With r²SCAN+U, we obtain for monoclinic Cl6CoMnNa in #15 a net magnetic moment μ of 0.44 μ_B/atom.
With r2SCAN, we obtain for Co2Pd2AsP in P4mm a resistivity–mean free path product along the worst axis of 37.8 ×10⁻¹⁶ Ω m².
With r2SCAN, we obtain for monoclinic Ba3InRh in #6 a net magnetic moment μ of 0.07 μ_B/atom.
Calculations on tetragonal NTiV2 in #129 with r2SCAN yield a rigidity modulus of 94.4 GPa, a Young's modulus (Y) of 245 GPa, a Poisson ratio of 0.30, a density of 5.79 g/cc, a bulk modulus B of 198 GPa and a universal elastic anisotropy (AU) of 0.27.
With r²SCAN+rVV10, we obtain for tetragonal CLa2Sb2Y2 in #139 a bulk modulus B of 70.3 GPa.
With r²SCAN+rVV10, we obtain for Cs3InAs2 in Ibam a formation enthalpy of -0.63 eV per atom.
With r2SCAN, we obtain for tetragonal Ga3LaPt in #119 a La-site Vzz of 0.74 ×10²¹ V/m², an EFG asymmetry (La) of 0.00, a La quadrupolar coupling magnitude of 3.71 MHz and a maximum lanthanum nuclear quadrupole resonance (NQR) frequency of 0.795 MHz.
Calculations on trigonal As2BaBe2O8 in #164 with r²SCAN shifted to the HSE06 gap yield a n(0) of 1.64, an ε∞ of 2.69, a n at 589 nm of 1.65, an optical birefringence (λ → ∞) of 0.026, a birefringence value (Δn) at λ = 589 nm of 0.027 and a νd of 62.
With r2SCAN, we obtain for Ti6Al2N in P-3m1 a Ti 3d orbital occupancy per atom of 2.9, an occupied Ti 3d band center relative to the Fermi level of -1.55 eV, an Al 3p orbital occupancy per atom of 2.7, an occupied Al 3p band center relative to the Fermi level of -2.34 eV, a N 2p orbital occupancy per atom of 4.1 and an occupied N 2p band center relative to the Fermi level of -5.36 eV.
With r2SCAN, we obtain for tetragonal Mn5Ti4Zr in #123 a Ti–Mn nearest-neighbor distance of 2.60 angstrom and a Zr–Mn nearest-neighbor distance of 2.95 angstrom.
With r2SCAN, we obtain for tetragonal GaHgInTe4 in #82 a r2SCAN Eg w/o SOC of 1.08 eV.
With r2SCAN, we obtain for monoclinic AlCrLa2S6 in #14 an electron DOS mass mde of 0.71 mₑ, an effective density of states in the conduction band at room temperature of 1.5e+19 per cm³, a ΔE to next CB (same spin) of 0.45 eV, a ΔE from CBM to opposite-spin CBM of 0.70 eV, an effective mass of holes of 1.8 mₑ and a mh* (DOS) of 1.9 mₑ.
With r2SCAN, we obtain for monoclinic AuSc2Zn2 in #8 a CIELAB lightness of 78, a CIE a* of 3, a CIELAB yellow-blue coordinate b* of 6 and a C* value in CIELAB color space of 7.
Calculations on orthorhombic gallium monoxide in #71 with r2SCAN yield a B0 of 112 GPa.
With r2SCAN, we obtain for orthorhombic triiron silicide in #71 an unscreened Drude plasma frequency ħω_p of 5.48 eV, a smallest principal Drude plasma energy ħω_p of 5.14 eV, an energy of the lowest plasmon mode of 19.74 eV, a localized surface plasmon resonance quality factor −ε1/ε2 at 633 nm of 0.12, a fraction of incident sunlight absorbed by an opaque specimen of 39 % and a light transmittance τv of a 10 nm layer of 24 %.
With r2SCAN, we obtain for tetragonal Fe2GdSi2 in #139 a density of states at the Fermi energy of 0.27 per eV per atom.
Calculations on monoclinic KLiNpSe3 in #11 with HSE06 yield a calculated bandgap energy of 2.17 eV.
Calculations on YMg30CoO32 in P4/mmm with r²SCAN+U yield an Y 4d orbital occupancy per atom of 1.4, an yttrium 4d band centre (filled states only, valence band top at zero) of -6.52 eV, a Co 3d orbital occupancy per atom of 7.9, a cobalt 3d band centre (filled states only, valence band top at zero) of -0.74 eV, an O 2p orbital occupancy per atom of 5.5 and an oxygen 2p band centre (filled states only, valence band top at zero) of -5.28 eV.
Calculations on tetragonal Ge3Ni12Rh in #123 with r2SCAN yield a density of states at the Fermi energy of 0.77 per eV per atom.
With r2SCAN, we obtain for W2Pd3Pt4 in C2/m a resistivity–mean free path product along the worst axis of 23.9 ×10⁻¹⁶ Ω m².
With r²SCAN+U+rVV10, we obtain for NiFe2I6Br2 in P-3 a size of the spin moment per nickel atom with spin-orbit interaction included of 1.46 μB, a size of the spin moment per iron atom with spin-orbit interaction included of 3.72 μB, a size of the spin moment per bromine atom with spin-orbit interaction included of 0.17 μB and a total spin magnetic moment with spin-orbit coupling of 7.95 μB per formula unit.
Calculations on Y2Al3 in Fdd2 with r2SCAN yield a B0 of 74 GPa.
Calculations on MnSn3(PO4)4 in Pm with r²SCAN+U yield a mean atoms-in-molecules (AIM) basin volume for Mn of 10.9 Å³, a mean atoms-in-molecules (AIM) basin volume for Sn of 13.1 Å³, a mean atoms-in-molecules (AIM) basin volume for P of 2.8 Å³ and a mean atoms-in-molecules (AIM) basin volume for O of 15.7 Å³.
With r²SCAN+rVV10, we obtain for C11H13NO2 in C2 an effective mass of holes at 2° to the c-axis of 2.4 mₑ, a hole effective mass at 2° from the a* axis of 2.8 mₑ and a hole mass along the b-axis of 23 mₑ.
With r2SCAN, we obtain for Y2ZnInAl in P21/m a cell volume per atom of 23.5 Å^3/atom.
With r2SCAN, we obtain for Sr3CaPd in Cm an elastic stiffness constant C11 of 28.5 GPa, an elastic stiffness constant C12 of 12.3 GPa, an elastic stiffness constant C13 of 9.7 GPa, an elastic stiffness constant C22 of 38.1 GPa, an elastic stiffness constant C23 of 14.2 GPa and an elastic stiffness constant C33 of 24.7 GPa.
With r2SCAN, we obtain for orthorhombic GaSe8Ti2V2 in #44 a mean atoms-in-molecules (AIM) basin volume for Ga of 15.0 Å³, a mean atoms-in-molecules (AIM) basin volume for Ti of 9.9 Å³, a mean atoms-in-molecules (AIM) basin volume for V of 10.8 Å³ and a mean atoms-in-molecules (AIM) basin volume for Se of 28.4 Å³.
With r2SCAN, we obtain for AcRh2Sn in R-3m an average imaginary part of the interband relative permittivity (800–2500 nm) of 31.
Calculations on triclinic Fr4O8P2Pd in #2 with HSE06 yield a calculated bandgap energy of 3.95 eV.
Calculations on orthorhombic CuGa2LaSi in #44 with r2SCAN yield an interband ε2 at 3 eV of 17 and an interband ε2 at 5 eV of 9.5.
Calculations on TlI2Br6 in C2/c with r²SCAN+rVV10 yield an I–Br nearest-neighbor distance of 2.57 angstrom and a Tl–Br nearest-neighbor distance of 2.65 angstrom.
Calculations on CrPO4 in Pnma with r²SCAN+U yield a cell volume per atom of 10.7 Å^3/atom. In the lab, CrPO4 (Imma) shows a volume of 11.74 Å³/atom (diffraction).